Computed values

SeO2 (P21); rev-vdW-DF2; volume: 15.2 Å³/atom; vs experiment: SeO2 (P42/mbc): volume 14.75 Å³/atom (286 K, diffraction)
MnCo3Ni2 intermetallic (Amm2); PBEsol; volume: 10.2 Å³/atom
Zr6SiAs2 (P-62m); HSE06; volume: 19.6 Å³/atom
PtZr3S6Se2 (R-3m), under uniaxial strain of -0.8% in the [0001] direction; GFN1-xTB (tight binding); volume: 22.5 Å³/atom
HfZrVSe6 (hafnium zirconium vanadium selenide) (R3); r²SCAN+D3(BJ); volume: 23.4 Å³/atom
Zn3HgSe4 (Fmm2), Aem2 order; r2SCAN; volume: 24.3 Å³/atom
Pb2Zr3O8 (lead zirconium oxide) (C2/m); PBEsol; volume: 15.6 Å³/atom
In4SnSe8 (R3m), +3% uniaxial strain along [1-100]; PET-OMAD-S (machine-learned potential); volume: 27.0 Å³/atom
Pb4ZnSe2Te3 (I4mm); PBEsol; volume: 29.5 Å³/atom
Ag4Sn3Se8 (silver tin selenide) (R-3m), biaxial ε∥ = -1.6%, (11-20) plane; MACE-MPA-0 (machine-learned potential); volume: 25.5 Å³/atom
PtCoAl (P-62m); PBEsol; volume: 13.1 Å³/atom
Cs3TaO4 (cesium tantalum oxide) (Imm2); HSE06; volume: 27.1 Å³/atom
KIBr2 (R-3m); PBEsol; volume: 48.1 Å³/atom
Cu2HgSiSeTe3 (Cm), Cm order with 50% unlike pairs; r2SCAN; volume: 26.9 Å³/atom
AsSeF (P6_3mc); r2SCAN; volume: 19.7 Å³/atom
EuMgBi2 intermetallic (I4/mmm); HISS; volume: 31.2 Å³/atom
Mn3Sb (manganese antimonide) (Cmcm); PBEsol (remark: doubtful: it relaxed to a cell whose proportions differ from the given one's by over 8%); volume: 14.0 Å³/atom
VF3Cl (Pm-3m); PET-OMat-S (machine-learned potential); volume: 13.4 Å³/atom
K2SeCl2Br4 (I4/m); r2SCAN; volume: 30.5 Å³/atom
hafnium(IV) telluride (P6_3mc); r²SCAN+rVV10; volume: 31.4 Å³/atom
Ti2CoAl3 (Cmmm); r2SCAN (remark: doubtful); volume: 14.9 Å³/atom
Hg4S3Te (Pm); r2SCAN; volume: 28.3 Å³/atom
MgO (R3m); r2SCAN; volume: 11.8 Å³/atom; vs experiment: MgO (Fm-3m): volume 9.34 Å³/atom (diffraction)
HfTiVN4 (hafnium titanium vanadium nitride) (Cmc2_1); HSE06; volume: 9.9 Å³/atom